First-principles data

Task: estimate the r2SCAN meta-GGA result for monoclinic beryllium orthovanadate (C2, #5).
Answer: theoretical electronic band gap 3.27 eV

Q: What does r2SCAN+rVV10 give for cubic CaMgPdSn (F-43m, #216)?
A: The theoretical electronic band gap is 0.00 eV.

Q: What does HSE06 hybrid DFT give for orthorhombic Hf2CoCuSn2 (Pmn21, #31)?
A: The theoretical electronic band gap is 0.00 eV.

Task: estimate the DD-r2SCANH with spin-orbit coupling result for rhombohedral Na2SnGeI3Br3 (R3, #146).
Answer: theoretical electronic band gap 2.61 eV

Q: What does HSE06 hybrid DFT give for tetragonal Mg4VS5 (I4/m, #87)?
A: The theoretical electronic band gap is 3.06 eV.

Q: What does r2SCAN meta-GGA give for rhombohedral V2Mo3 (R-3m, #166)?
A: The theoretical electronic band gap is 0.00 eV.

Q: What does HSE06 hybrid DFT give for tetragonal BaMoF8 (P422, #89)?
A: The theoretical electronic band gap is 3.94 eV.

Q: What does DD-r2SCANH with spin-orbit coupling give for tetragonal RbSnBi (I-42d, #122)?
A: The theoretical electronic band gap is 1.19 eV.

Task: estimate the HSE06 hybrid DFT result for MgSi5P2 (P-4m2).
Answer: theoretical electronic band gap 0.88 eV

Task: estimate the HSE06 hybrid DFT result for wurtzite beryllium sulfide.
Answer: theoretical electronic band gap 4.63 eV
As measured, BeS (F-43m) has a band gap of 5.5 eV.

Q: What does G0W0 with spin-orbit coupling give for orthorhombic Na4CdP2 (I212121, #24)?
A: The theoretical electronic band gap is 1.37 eV.

Q: What does r2SCAN+rVV10 give for trigonal Ge5Sb2Te8?
A: The theoretical electronic band gap is 0.24 eV.

Q: What does r2SCAN meta-GGA give for cubic BeThO3 (Pm-3m, #221)?
A: The theoretical electronic band gap is 3.27 eV.

Task: estimate the vdW-DF3-opt2 result for rhombohedral Y4In3Te9 (R-3m, #166).
Answer: theoretical electronic band gap 0.00 eV

Q: What does DFT (PBEsol) give for rhombohedral Sc7ZrO4 (R3m, #160)?
A: The theoretical electronic band gap is 0.00 eV.

Q: What does r2SCAN meta-GGA give for vanadium dioxide(B)?
A: The theoretical electronic band gap is 0.00 eV.
Experiment gives it a band gap of 0.6 eV (give or take 0.1, in a phase that strain holds, at an unstated temperature, by infrared spectroscopy and ellipsometry, on a twinned crystal).

Task: estimate the HSE06 hybrid DFT result for KNa9In2O8 (Pnma).
Answer: theoretical electronic band gap 3.29 eV

Q: What does HSE06 hybrid DFT give for orthorhombic ZnGaGeN3 (C2221, #20)?
A: The theoretical electronic band gap is 2.89 eV.
In experiments on ZnGaGeN3 (alloy, P63mc), the band gap is 3.03 eV (diffuse reflectance).

Q: What does HSE06 hybrid DFT give for rhombohedral YOF (R-3m)?
A: The theoretical electronic band gap is 6.66 eV.
As measured, it has a band gap of 7.2 eV (powder).

Task: estimate the HSE06 hybrid DFT result for tetragonal MgBeS2 (I-42d, #122).
Answer: theoretical electronic band gap 4.18 eV

Q: What does HSE06 hybrid DFT give for orthorhombic In2SnO5 (Pnma, #62)?
A: The theoretical electronic band gap is 2.56 eV.

Task: estimate the r2SCAN meta-GGA result for cubic RuGe (Pm-3m, #221).
Answer: theoretical electronic band gap 0.00 eV
In experiments on RuGe (B20 cubic, P213), the band gap is 0.15 eV (ceramic, electrical resistivity).

Q: What does PBE0 give for trigonal GdAu3O6 (P-3, #147)?
A: The theoretical electronic band gap is 4.02 eV.

Q: What does HSE06 hybrid DFT give for BaInP (Pnma)?
A: The theoretical electronic band gap is 0.40 eV.